First-principles data

Formula; Space group; experimental value; Method; Remark; Result
Pt2Pr; Fd-3m, #227; volume 19.09 Å³/atom (diffraction); PBE; -; cell volume per atom 20.0 A^3/atom
rutile-type chromium dioxide; -; saturation moment per atom 0.7 μB; AM05; -; magnetic moment per atom 0.67 μB per atom
stibiocolumbite (NbSbO4); -; band gap 3.1 eV (powder); HSE06, corrected for spin-orbit coupling; -; calculated bandgap 3.69 eV
CsGdCdSe3; Cmcm; -; PBE; -; ΔH_f -1.39 eV per atom
YCsTe3O8; R-3, #148; volume 17.48 Å³/atom (298 K, diffraction); BEEF-vdW; -; cell volume per atom 18.5 A^3/atom
L12 FePt3; Pm-3m; FePt3 (disordered, Fm-3m): saturation moment per atom 1 μB (disordered by plastic deformation, 24.9 at.% Fe); LDA; in its own antiferromagnetic order; magnetic moment per atom 0.00 μB per atom
B2 CuSc; Pm-3m, #221; volume 17.26 Å³/atom (diffraction); AM05; -; cell volume per atom 16.6 A^3/atom
Ga2Ru; Fddd, #70; -; r2SCAN; -; cell volume per atom 14.0 A^3/atom